Simulation summary

crystal	symmetry	case	theory	remark	calculated bandgap [eV]	experimental value
GeBi$_2$Sb$_2$Te$_7$	P-3m1, #164	-	LDA	-	0.22	-
WMoS4	-	sheet	HSE06	-	2.36	-
SiO2	P6422	-	rev-vdW-DF2	-	5.35	SiO2 (amorphous, fused silica): band gap = 9.0 eV (298 K)
TiWTaC3	C2/m	-	r²SCAN	-	0.00	-
chalcopyrite MgSiP$_2$	-	-	GW (G0W0@PBE)	-	2.04	band gap = 2.03 eV (chalcopyrite)
LuLaO$_3$	P3m1, #156	+0.75% biaxial strain in the (0001) plane	PW91	-	4.08	LuLaO3 (Pnma): optical gap = 5.6 eV (at an unstated temperature, on a single crystal)
argutite (GeO$_2$)	-	started as rutile	HSE06@PBE	-	3.42	band gap = 4.68 eV (rutile)
calcite-type CoCO$_3$	-	-	B3LYP	-	4.38	-
GaIn$_3$O$_6$	R3, #146	-3% biaxial strain in the (0001) plane, other dimensions held	HSE06@PBE	-	3.10	-
Hf3NbC4	Pm-3m	-	rev-vdW-DF2	-	0.00	-
β-SnSe	-	-3% uniaxial strain along [100], other dimensions held	HSE06@PBE	doubtful	0.40	unstrained SnSe (orthorhombic GeS type, Pnma): band gap = 0.9 eV
Mo$_2$SSe$_3$	-	ultrathin sheet, -1.5% uniaxial strain along a shortest lattice vector	HSE06@PBE	-	2.10	-
Ta2Nb2CN3	I4/mmm	-	GGA-PBEsol	-	0.00	-
ZnCdSSe	P3m1, #156	at 1 GPa	LDA	-	0.82	Cd0.5Zn0.5S0.5Se0.5 (wurtzite, P63mc): band gap = 2.45 eV (film, 300 K, optical transmission)
3R-WS$_2$	R3m, #160	+1.2% shear strain between [1-100] and [0001]	PBE0	-	2.14	unstrained WS2 (3R, R3m): optical gap = 2.07 eV
Zn2HfSnO6	R3	-0.8% biaxial strain in the (11-20) plane	GGA-PBE	-	2.44	-
Mg$_2$SSe	P3m1, #156	-	LDA	-	2.76	-
Ca$_2$BaSb$_2$	P-3m1, #164	on the lattice of BaCa2Bi2	GW (G0W0@PBE)	-	1.86	-
h-BN	P6$_3$/mmc, #194	-	GGA-PBEsol	-	3.44	band gap = 6.0 eV (hexagonal (α-BN), approximate)
bcc Ba	-	-	GGA-PBEsol	-	0.00	band gap = 0 eV (a metal, no gap)
cubic perovskite cesium cadmium fluoride	Pm$\bar{3}$m	-1% axial strain in the [110] direction	PBE0@PBE	-	6.15	-
Hf$_2$SrBaO$_6$	R3m, #160	-	HSE03	-	5.11	-
Si$_4$C$_3$Ge	R3m, #160	-	LDA	-	0.00	-
VInSr$_2$O$_6$	Fm-3m, #225	-	GLLB-SC	-	3.18	-
rosiaite-type SrSb$_2$O$_6$	-	-	LAK	-	3.75	band gap = 5.0 eV (powder, optical)
Ti$_2$SrPbO$_6$	P4/mmm, #123	-	revTPSS	-	1.95	Pb0.5Sr0.5TiO3 (alloy): optical gap = 3.55 eV (film)
ZnCd$_2$MgO$_4$	Cm, #8	at 20 GPa	HSE06@PBE	-	2.20	-
Sb$_2$STe$_2$	-	ultrathin sheet	GGA-PBE	-	0.86	-
CrFeSi$_2$	P2$_1$, #4	-	rSCAN	-	0.00	-
CuAu-ordered AlGaAs$_2$	P-4m2, #115	-	PBEsol+D3(BJ)	-	1.09	-
NbYO$_4$	P-4m2, #115	at 12 GPa	GW (G0W0@PBE)	-	2.77	NbYO4 (monoclinic fergusonite, C2/c) at ambient pressure: band gap = 4.55 eV (powder, UV-vis diffuse reflectance)
2H-SnS2	P-3m1	-	GW (G0W0@LDA)	-	2.11	band gap = 2.21 eV (CdI2 type, indirect, optical absorption)